GeSnSe$_4$, sheet; DFT-r2SCAN; theoretical minimum direct band gap 0.660 eV
molybdenum diselenide, sheet, +1.5% equibiaxial in-plane strain; DFT-PBEsol; E$_{strain}$ 5.101 meV per atom; average in-plane stress σ$_{2D}$ (+ tensile, − compressive) 1.888 N/m
indium arsenate (P3$_1$21), (0001)-plane biaxial strain: +2.4%, cell clamped out of plane; DFT-PBEsol; mean nearest-neighbour distance 1.774 Å; shortest O–neighbor distance in the first coordination shell 1.720 Å; distance from O to its farthest first-shell neighbor 1.720 Å
Zr$_2$CN (R$\bar{3}$m), -1.5% (0001) biaxial strain; PBE+SOC; D(E) averaged from about 0.2 eV below to about 0.2 eV above E$_F$ 0.248 states/eV per atom; Fermi velocity averaged over the Fermi surface 8.066 10⁵ m/s
Co3Pd (P-6m2); PET-OMat-S (machine-learned potential); elastic stiffness coefficient c$_{44}$ 69.31 GPa; polycrystalline Poisson's ratio ν (Hill average) 0.301; longitudinal wave speed c$_L$ in a polycrystal 5.455 km s⁻¹; aggregate shear-wave velocity V$_S$ 2.909 km s⁻¹; Θ$_D$ (elastic) 420.9 K
CSi$_5$N$_8$ (I$\bar{4}$); PET-OMat-S+D3(BJ) (machine-learned potential); lowest optical phonon frequency at Γ (imaginary shown as negative) 285.9 cm^-1
TaSb$_2$BiO$_{10}$ (Amm2); DFT-PBE (remark: doubtful: it includes the strain energy of another functional's geometry); E$_{form}$ -1.17 eV per atom
sodium ferrite (R$\bar{3}$m), without spin polarization; rSCAN (remark: doubtful); D(E) averaged from about 0.4 eV below to about 0.4 eV above E$_F$ 0.919 states/eV per atom
GeSnO$_4$ (P6$_3$); DFT-PBEsol; conduction-band effective mass 0.44 m₀
TiZrN$_2$ (R$\bar{3}$m), +2% (0001) biaxial strain; DFT-PBEsol; atomic volume 10.8 Å3/atom
Ti$_2$HfC$_3$ (I4/mmm); MACE-MPA-0 (machine-learned potential); atomic volume 11.1 Å3/atom
Cd3S2Se (P-3m1); DFT-PBE; density of states at the Fermi level 0.074 states/eV per atom
MgZnO2 (P3m1), P3m1 order with 50% unlike pairs; PBE+D3 (remark: doubtful: it includes the strain energy of another functional's geometry); energy difference ΔE with respect to the P3m1 arrangement having 17% dissimilar-atom pairs -11.38 meV per atom
Al$_3$PAs$_2$ (I$\bar{4}$m2); GFN1-xTB (tight binding) (remark: without LO-TO splitting); ω$_{max}$(Γ) 401 cm^-1
Sr$_2$KAsBr$_2$ (P$\bar{6}$m2); PBE+D2; conduction-band effective mass 0.23 m₀
MoNb$_3$N$_4$ (P$\bar{6}$m2); DFT-PBEsol; D(E) averaged from about 0.2 eV below to about 0.2 eV above E$_F$ 0.273 states/eV per atom
W$_3$S$_5$Se (Cm); GFN1-xTB (tight binding); atomic volume 17.2 Å3/atom
rock salt vanadium nitride; TPSS; atomic volume 8.7 Å3/atom [measured: volume 8.82 Å³/atom (293 K, diffraction)]
ZrGePbO$_6$ (P2); DFT-PBEsol; theoretical band gap 2.20 eV
TaInK$_4$Cl$_{12}$ (R$\bar{3}$m), +1.5% (0001) biaxial strain; DFT-PBEsol; a 7.149 Å; cell length c 34.84 Å; mass density 2.835 g/cm^3; mean nearest-neighbour distance 2.592 Å; shortest Ta–neighbor distance in the first coordination shell 2.356 Å; distance from Ta to its farthest first-shell neighbor 2.356 Å
B2 RhTi; DFT-r2SCAN; atomic volume 14.8 Å3/atom [measured: RhTi (P4/mmm): volume 14.60 Å³/atom (diffraction)]
Li$_5$FBr$_4$ (I4/mmm); DFT-PBE; conduction-band effective mass 0.41 m₀
Sn$_2$AuEu (Cmcm); PBE+U; magnetization M 0.00 μ_B/atom
Zn$_3$MgO$_4$ (P3m1), -2.4% (0001) biaxial strain; DFT-PBEsol; E$_{strain}$ 9.703 meV per atom; average in-plane stress (tensile positive) -5.373 GPa
CdHgCo4O8 (F-43m); CHGNet 0.3.0 (machine-learned potential) (remark: without LO-TO splitting); ω$_{max}$(Γ) 544 cm^-1
GaAuF$_4$ (Cmmm); PBE+D3(BJ) (remark: without LO-TO splitting); ω$_{max}$(Γ) 510 cm^-1
Pd$_3$Co$_7$ (P3m1), +1% [1$\bar{1}$00] uniaxial strain, lateral dimensions fixed; DFT-PBE; mean nearest-neighbour distance 2.510 Å; shortest Co–neighbor distance in the first coordination shell 2.427 Å; distance from Co to its farthest first-shell neighbor 2.677 Å
KLaHf2O6 (Pmm2); PET-OMat-S (machine-learned potential); lowest optical phonon frequency at Γ (imaginary shown as negative) 39.65 cm^-1
Mo$_4$WAs$_3$P$_2$ (Cm), -2% (010) biaxial strain; SevenNet-0 (machine-learned potential); E$_{strain}$ 6.098 meV per atom; average in-plane stress (tensile positive) -2.908 GPa
Sn$_2$In$_3$ (Fmmm); DFT (LDA); lowest optical phonon frequency at Γ (imaginary shown as negative) 12.35 cm^-1
Mn$_{11}$Ho$_3$C$_4$ (Cmmm); DFT-PBE; atomic volume 12.2 Å3/atom
Pb3S2Se (P-3m1); MACE-MPA-0 (machine-learned potential); elastic stiffness coefficient c$_{44}$ 34.50 GPa; polycrystalline Poisson's ratio ν (Hill average) 0.286; longitudinal wave speed c$_L$ in a polycrystal 3.246 km s⁻¹; aggregate shear-wave velocity V$_S$ 1.778 km s⁻¹; Θ$_D$ (elastic) 193.8 K